Simulation summary

When ZnVOF5 (I4mm) is calculated with r²SCAN+rVV10, the magnetization M is 0.00 μB per atom.
We ran r²SCAN on the (001) surface of CsBaSr2Ge4 (Pmmn) and found that its E_surf is 0.07 J/m2.
When Ca3Lu2Ge3O12 (Ia-3d) is calculated with r²SCAN, the magnetization M is 0.00 μB per atom.
We ran r²SCAN on CsTa2W7Si18C2N34 (Amm2) and found that its shear modulus μ is 45 GPa and its Young's modulus is 112 GPa.
When TiO2 (C2/m) is calculated with r²SCANh, the volume is 11.8 Å³ per atom. Experimentally, TiO2 (P42/mnm) has a volume of 10.39 Å³/atom (diffraction).
When the Cu3O4(100) surface (C2/m) is calculated with r²SCAN+U+rVV10, the E_surf is 0.48 J/m2.
We ran r²SCAN on SnNb3O6 (P63) and found that its E_form is -2.32 eV/atom.
When CsB3H (I4/mmm) is calculated with PBEsol, the D_calc is 3.71 g/cm^3 and the energy relative to competing phases is -65 meV atom⁻¹.
We ran r²SCAN, of the electrons alone, at long wavelengths on Pb2BeSi2O7 (P42/mnm) and found that its linear birefringence is 0.073 and its refraction index is 1.970.
When Ca5Tb4Ge10 (Cmmm) is calculated with r²SCAN (remark: 4f moments left out), the magnetization M is 0.00 μB per atom.
We ran r²SCAN on the Y3Pd4(3-2-12) surface (R-3) and found that its work function is 3.44 eV.
When the (120) face of cesium tantalate (CsTaO3) (Pbcm) is calculated with r²SCAN, the ionization potential (IP) is 6.51 eV.
We ran r²SCAN on the (010) surface of Ta3Ir12As2 (C222) and found that its work function is 4.81 eV.
When the ScZrNi6(11-20) surface (P-6m2) is calculated with r²SCAN, the E_surf is 2.23 J/m2.
When Mn4AlB5 (Cmcm) (element: Al) is calculated with r²SCAN, the E_surf for the lowest-energy termination of the most easily formed face is 1.53 J/m2, the electron work function for the energetically most favorable surface orientation and termination is 3.90 eV and the proportion of aluminum on the lowest-energy crystal face as viewed from above is 88 %.
When a neutral magnesium vacancy in Mg2NiPt9 (P4/mmm) is calculated with r²SCAN, the change in net spin moment caused by a single vacancy is 0.04 μ_B.